Calculated properties

As measured, CoBa3Sb2O9 (P63/mmc) has a C11 of 173 GPa (single crystal, 100 K, ultrasonic pulse time of flight). According to r2SCAN+U, 6H-perovskite CoBa3Sb2O9 has an elastic stiffness constant C11 of 194 GPa, an elastic stiffness constant C12 of 79.2 GPa, an elastic stiffness constant C13 of 62.9 GPa, an elastic stiffness constant C33 of 233 GPa and an elastic stiffness constant C44 of 28.3 GPa. At the r2SCAN meta-GGA level, Cu5Ge2Se7 (C2) shows an elastic stiffness constant C11 of 109 GPa, an elastic stiffness constant C12 of 57.6 GPa, an elastic stiffness constant C13 of 45.2 GPa, an elastic stiffness constant C22 of 94.0 GPa, an elastic stiffness constant C23 of 60.4 GPa and an elastic stiffness constant C33 of 103 GPa. At the r2SCAN+rVV10 level, hydrohalite (NaCl·2H2O) shows an elastic stiffness constant C11 of 31.6 GPa, an elastic stiffness constant C12 of 14.8 GPa, an elastic stiffness constant C13 of 16.7 GPa, an elastic stiffness constant C22 of 38.9 GPa, an elastic stiffness constant C23 of 18.7 GPa and an elastic stiffness constant C33 of 36.5 GPa. According to r2SCAN meta-GGA, TlNO3-III has an elastic stiffness constant C44 of 7.5 GPa, an elastic stiffness constant C55 of 16.3 GPa and an elastic stiffness constant C66 of 8.6 GPa. At the r2SCAN meta-GGA level, CaHf2Ir2 (I4/mmm) shows an elastic stiffness constant C11 of 159 GPa, an elastic stiffness constant C12 of 122 GPa, an elastic stiffness constant C13 of 101 GPa, an elastic stiffness constant C33 of 202 GPa, an elastic stiffness constant C44 of 30.7 GPa and an elastic stiffness constant C66 of 56.0 GPa. According to r2SCAN meta-GGA, Ag2Mg4La (P42/mnm, No. 136) has an elastic stiffness constant C11 of 69.1 GPa, an elastic stiffness constant C12 of 41.2 GPa, an elastic stiffness constant C13 of 41.2 GPa, an elastic stiffness constant C33 of 85.6 GPa, an elastic stiffness constant C44 of 32.3 GPa and an elastic stiffness constant C66 of 18.5 GPa. At the r2SCAN meta-GGA level, AgCu5 (Pmmm, No. 47) shows an elastic stiffness constant C11 of 235 GPa, an elastic stiffness constant C12 of 132 GPa, an elastic stiffness constant C13 of 90.4 GPa, an elastic stiffness constant C22 of 166 GPa, an elastic stiffness constant C23 of 141 GPa and an elastic stiffness constant C33 of 194 GPa. According to r2SCAN meta-GGA, PtIrO4 (P2/m) has an elastic stiffness constant C46 of 15.1 GPa.